| formula | space group | system | experimental value | method | remark | result |
|---|---|---|---|---|---|---|
| ZrWC | P3m1 | - | - | DFT-PBEsol | - | D<sub>calc</sub> 11.26 g/cm3; average nearest-neighbor distance ⟨d<sub>NN</sub>⟩ 2.178 Å; cell length a 3.114 Å; lattice constant c 5.039 Å; mean Zr-site bond distance (CN = 3) 2.266 Å |
| rock-salt ScP | Fm-3m | - | density = 3.28 g/cm³ (X-ray), a = 5.312 Å (NaCl type) | DFT-PBEsol | - | D<sub>calc</sub> 3.477 g/cm3; average nearest-neighbor distance ⟨d<sub>NN</sub>⟩ 2.627 Å; cell length a 5.254 Å; mean P-site bond distance (CN = 6) 2.627 Å |
| Au<sub>2</sub>AgSn | P-6m2 | - | - | DFT-PBEsol | - | D<sub>calc</sub> 12.18 g/cm3 |
| CaGe | Cmcm | - | a = 4.57, b = 10.832, c = 3.998 Å (single crystal, 200 K, single-crystal X-ray diffraction, on the paper's own axes) | DFT-PBEsol | - | D<sub>calc</sub> 3.894 g/cm3; average nearest-neighbor distance ⟨d<sub>NN</sub>⟩ 2.823 Å; cell length a 4.496 Å; cell length b 10.75 Å; lattice constant c 3.978 Å; mean Ge-site bond distance (CN = 2) 2.573 Å |
| AlTi | P63/mmc | - | AlTi (P4/mmm): density = 3.8 g/cm³ (stoichiometric binary) | DFT-PBEsol | - | D<sub>calc</sub> 3.812 g/cm3; average nearest-neighbor distance ⟨d<sub>NN</sub>⟩ 2.832 Å; cell length a 2.861 Å; lattice constant c 9.200 Å; mean Ti-site bond distance (CN = 12) 2.846 Å |
| hexagonal TaSi<sub>2</sub> | - | - | density = 9140 kg/m³ (C40), a = 4.773, c = 6.552 Å (CrSi2 type) | DFT-PBEsol | - | D<sub>calc</sub> 9.164 g/cm3; average nearest-neighbor distance ⟨d<sub>NN</sub>⟩ 2.566 Å; cell length a 4.766 Å; lattice constant c 6.554 Å; mean Ta-site bond distance (CN = 10) 2.691 Å |
| c-BN | - | uniaxial strain ε = -1% along [110] | unstrained BN (cubic, zincblende, F-43m): density = 3.48 g/cm³ (theoretical density) | DFT-PBEsol | - | D<sub>calc</sub> 3.539 g/cm3; average nearest-neighbor distance ⟨d<sub>NN</sub>⟩ 1.554 Å; smallest first-neighbour distance of nitrogen 1.554 Å; first-shell N bond distance (max.) 1.562 Å; mean transverse strain ε<sub>trans</sub> 0.110 % |
| CSiGe2 | P-4m2 | - | - | DFT-PBEsol | - | D<sub>calc</sub> 4.726 g/cm3; average nearest-neighbor distance ⟨d<sub>NN</sub>⟩ 2.141 Å; cell length a 3.557 Å; lattice constant c 5.148 Å; mean C-site bond distance (CN = 4) 2.081 Å |
| AlB2-type HfB<sub>2</sub> | P6/mmm | - | density = 11.2 g/cm³ (AlB2 type, X-ray density), a = 3.141, c = 3.47 Å (ZrB2 type, hexagonal, X-ray diffraction) | DFT-PBEsol | - | D<sub>calc</sub> 11.35 g/cm3; average nearest-neighbor distance ⟨d<sub>NN</sub>⟩ 2.037 Å; cell length a 3.129 Å; lattice constant c 3.452 Å; mean Hf-site bond distance (CN = 12) 2.498 Å |
| Ag | - | +0.75% (001) biaxial strain | unstrained Ag (Fm-3m): density = 10.5 g/cm³ (bulk) | DFT-PBEsol | doubtful: the k-mesh, or the interpolation on it, may be too coarse | D<sub>calc</sub> 10.76 g/cm3; average nearest-neighbor distance ⟨d<sub>NN</sub>⟩ 2.856 Å; smallest first-neighbour distance of silver 2.856 Å; (001) out-of-plane strain -1.401 % |
| ZnCd<sub>3</sub>O<sub>4</sub> | Pm-3m | - | - | DFT-PBEsol | - | D<sub>calc</sub> 7.836 g/cm3; average nearest-neighbor distance ⟨d<sub>NN</sub>⟩ 2.312 Å; cell length a 4.624 Å; Cd–neighbour distance averaged over the 6 closest atoms 2.312 Å; Zn–neighbour distance averaged over the 6 closest atoms 2.312 Å |
| Hf<sub>2</sub>NbC<sub>2</sub>N | I4mm | - | - | DFT-PBEsol | - | D<sub>calc</sub> 11.72 g/cm3; average nearest-neighbor distance ⟨d<sub>NN</sub>⟩ 2.244 Å; cell length a 3.184 Å; lattice constant c 13.64 Å; mean Nb-site bond distance (CN = 6) 2.258 Å |
| Au<sub>5</sub>Pd | R32 | - | - | DFT-r2SCAN | - | D<sub>calc</sub> 17.67 g/cm3; average nearest-neighbor distance ⟨d<sub>NN</sub>⟩ 2.855 Å; cell length a 4.952 Å; lattice constant c 14.49 Å; mean Pd-site bond distance (CN = 12) 2.891 Å |
| NbW | Cmme | - | - | DFT-PBEsol | - | D<sub>calc</sub> 13.94 g/cm3; average nearest-neighbor distance ⟨d<sub>NN</sub>⟩ 2.733 Å; cell length a 3.199 Å; cell length b 4.527 Å; lattice constant c 9.105 Å; mean W-site bond distance (CN = 14) 2.937 Å |
| B1 RbI | - | - | density = 3.55 g/cm³ (NaCl type), a = 7.34 Å (rock-salt, 298 K, powder X-ray diffraction) | DFT-PBEsol | - | D<sub>calc</sub> 3.627 g/cm3; average nearest-neighbor distance ⟨d<sub>NN</sub>⟩ 3.650 Å; cell length a 7.299 Å; mean Rb-site bond distance (CN = 6) 3.650 Å |
| NiAs-type NiTe | - | - | density = 8.37 g/cm³ (NiAs type, X-ray density, X-ray powder diffraction), a = 3.983 Å (NiAs type, X-ray powder diffraction) | DFT-PBEsol | - | D<sub>calc</sub> 8.742 g/cm3; average nearest-neighbor distance ⟨d<sub>NN</sub>⟩ 2.612 Å; cell length a 3.971 Å; lattice constant c 5.182 Å; mean Ni-site bond distance (CN = 6) 2.619 Å |
| Y<sub>2</sub>ScGaN<sub>4</sub> | R-3m | - | - | DFT-PBEsol | - | D<sub>calc</sub> 5.899 g/cm3; average nearest-neighbor distance ⟨d<sub>NN</sub>⟩ 2.277 Å; cell length a 3.291 Å; lattice constant c 31.38 Å; mean Ga-site bond distance (CN = 6) 2.222 Å |
| Na<sub>8</sub>S<sub>3</sub>O | Pm-3m | - | - | DFT-PBEsol | - | D<sub>calc</sub> 1.982 g/cm3; average nearest-neighbor distance ⟨d<sub>NN</sub>⟩ 2.626 Å; cell length a 6.284 Å; O–neighbour distance averaged over the 8 closest atoms 2.577 Å; S–neighbour distance averaged over the 8 closest atoms 2.772 Å |
| Zn<sub>3</sub>CdSe<sub>4</sub> | P-43m | - | - | DFT-PBEsol | - | D<sub>calc</sub> 5.452 g/cm3; average nearest-neighbor distance ⟨d<sub>NN</sub>⟩ 2.473 Å; cell length a 5.751 Å; Zn–neighbour distance averaged over the 4 closest atoms 2.455 Å; Cd–neighbour distance averaged over the 4 closest atoms 2.604 Å |
| YScAlN<sub>3</sub> | P3m1 | - | - | DFT-PBEsol | - | D<sub>calc</sub> 4.992 g/cm3; average nearest-neighbor distance ⟨d<sub>NN</sub>⟩ 2.210 Å; cell length a 3.180 Å; lattice constant c 7.704 Å; mean Al-site bond distance (CN = 6) 2.148 Å |
| α-NiS | P6<sub>3</sub>/mmc | - | density = 5.5 g/cm³ (NiAs type), a = 3.42, c = 5.3 Å (β, B8) | DFT-PBEsol | - | D<sub>calc</sub> 5.915 g/cm3; average nearest-neighbor distance ⟨d<sub>NN</sub>⟩ 2.340 Å; cell length a 3.405 Å; lattice constant c 5.074 Å; mean S-site bond distance (CN = 6) 2.340 Å |
| In<sub>2</sub>PAs | R-3m | - | - | DFT-PBEsol | - | D<sub>calc</sub> 6.488 g/cm3; average nearest-neighbor distance ⟨d<sub>NN</sub>⟩ 2.758 Å; cell length a 3.914 Å; lattice constant c 19.42 Å; mean In-site bond distance (CN = 6) 2.780 Å |
| YB<sub>6</sub> | Pm-3m | - | density = 3.71 g/cm³ (nominal MB6, borothermal reduction, pycnometry), a = 4.113 Å (cubic, CsCl type) | DFT-r2SCAN | - | D<sub>calc</sub> 3.734 g/cm3; average nearest-neighbor distance ⟨d<sub>NN</sub>⟩ 1.824 Å; cell length a 4.089 Å; mean Y-site bond distance (CN = 24) 3.004 Å |
| B2 CoAl | Pm-3m | +1.6% (001) biaxial strain | unstrained CoAl (Pm-3m): density = 6.04 g/cm³ | DFT-PBEsol | - | D<sub>calc</sub> 6.220 g/cm3; average nearest-neighbor distance ⟨d<sub>NN</sub>⟩ 2.461 Å; smallest first-neighbour distance of aluminum 2.461 Å; first-shell Al bond distance (max.) 2.461 Å; (001) out-of-plane strain -1.202 % |
| TiMoC | R3m | - | - | DFT-r2SCAN | - | D<sub>calc</sub> 6.798 g/cm3; average nearest-neighbor distance ⟨d<sub>NN</sub>⟩ 2.103 Å; cell length a 3.037 Å; lattice constant c 14.30 Å; mean Mo-site bond distance (CN = 3) 2.102 Å |
| rocksalt ZnS | - | - | ZnS (phase not stated): density = 4.087 g/cm³ (298 K) | DFT-PBEsol | - | D<sub>calc</sub> 5.131 g/cm3; average nearest-neighbor distance ⟨d<sub>NN</sub>⟩ 2.508 Å; cell length a 5.015 Å; min. NN distance for Zn 2.508 Å |
| CuLaO<sub>2</sub> | C2/m | - | - | DFT-r2SCAN | - | D<sub>calc</sub> 5.382 g/cm3; average nearest-neighbor distance ⟨d<sub>NN</sub>⟩ 1.964 Å; La–neighbour distance averaged over the 6 closest atoms 2.443 Å |
| antifluorite Na<sub>2</sub>Te | - | uniaxial strain ε = -1% along [001] | unstrained Na2Te (Fm-3m): density = 2.9 g/cm³ | DFT-PBEsol | - | D<sub>calc</sub> 3.033 g/cm3; average nearest-neighbor distance ⟨d<sub>NN</sub>⟩ 3.137 Å; smallest first-neighbour distance of tellurium 3.137 Å; first-shell Te bond distance (max.) 3.137 Å; mean transverse strain ε<sub>trans</sub> 0.278 % |
| C | Fd-3m | uniaxial strain ε = -0.8% along [001] | unstrained C (diamond, Fd-3m): density = 3.51 g/cm³ (type IIa) | DFT-PBEsol | - | D<sub>calc</sub> 3.585 g/cm3; average nearest-neighbor distance ⟨d<sub>NN</sub>⟩ 1.535 Å; smallest first-neighbour distance of carbon 1.535 Å; first-shell C bond distance (max.) 1.535 Å; mean transverse strain ε<sub>trans</sub> 0.097 % |
| Hf3WAl2C2 | P3m1 | - | - | DFT-PBEsol | - | D<sub>calc</sub> 10.82 g/cm3; average nearest-neighbor distance ⟨d<sub>NN</sub>⟩ 2.369 Å; cell length a 3.174 Å; lattice constant c 14.02 Å; mean Hf-site bond distance (CN = 3) 2.228 Å |
| Zn<sub>2</sub>HgSeTe<sub>2</sub> | I-4m2 | - | - | DFT-PBEsol | - | D<sub>calc</sub> 6.567 g/cm3; average nearest-neighbor distance ⟨d<sub>NN</sub>⟩ 2.590 Å; cell length a 4.295 Å; lattice constant c 18.24 Å; mean Zn-site bond distance (CN = 4) 2.562 Å |
| wurtzite AlP | P6<sub>3</sub>mc | - | AlP (F-43m): density = 2.42 g/cm³ | DFT-PBEsol | - | D<sub>calc</sub> 2.351 g/cm3; average nearest-neighbor distance ⟨d<sub>NN</sub>⟩ 2.367 Å; cell length a 3.862 Å; lattice constant c 6.340 Å; mean P-site bond distance (CN = 4) 2.369 Å |